| compound | space group | case | measured | theory | volume [Å³/atom] |
|---|---|---|---|---|---|
| Cd₂ZnTe₃ | Imm2, #44 | (010) plane strained biaxially by -3% | - | LDA | 30.3 |
| GeSiN₂O | Cc, #9 | (010) plane strained biaxially by +1.5% | - | PBEsol | 13.2 |
| HfNbAlC | P3m1 | - | - | r2SCAN | 15.4 |
| Sr₃HfTi₂O₉ | P4/mmm, #123 | at 8 GPa | - | r2SCAN | 12.2 |
| ZrVW | Imma, #74 | (001) plane strained biaxially by -1.5% | - | rev-vdW-DF2 | 17.1 |
| La₂PbHfO₆ | R3̄, #148 | - | - | r2SCAN | 16.2 |
| AuSbSSe | Amm2 | at 1 GPa | - | PBEsol | 20.9 |
| calcium hexaboride (CaB₆) | Pm3̄m, #221 | - | volume = 10.21 Å³/atom (diffraction) | MACE-MPA-0 (machine-learned potential) | 10.1 |
| CdCuCo₄O₈ | F4̄3m, #216 | - | - | CHGNet 0.3.0 (machine-learned potential) | 10.2 |
| CsCl-type PtAl | - | (001) plane strained biaxially by -1.5% | - | LDA | 14.0 |
| Ta₃Nb₄N₇ | C2/m, #12 | - | - | PBEsol | 10.5 |
| Li₂AgAl | F4̄3m, #216 | - | volume = 16.00 Å³/atom (diffraction) | rev-vdW-DF2 | 15.7 |
| CaTaNb₂O₆ | Amm2, #38 | (100) plane strained biaxially by -1.5% | - | CHGNet 0.3.0 (machine-learned potential) | 11.9 |
| BaMnSb₂ | I4/mmm, #139 | - | volume = 31.22 Å³/atom (diffraction) | CHGNet 0.3.0 (machine-learned potential) | 30.6 |
| B₃Al₃P₅As | Pmm2, #25 | - | - | MACE-MPA-0 (machine-learned potential) | 16.2 |
| HfCo₂ | Fd3̄m, #227 | (001) plane strained biaxially by -0.5% | unstrained HfCo2 (Fd-3m): volume = 13.68 Å³/atom (diffraction) | PBEsol | 13.0 |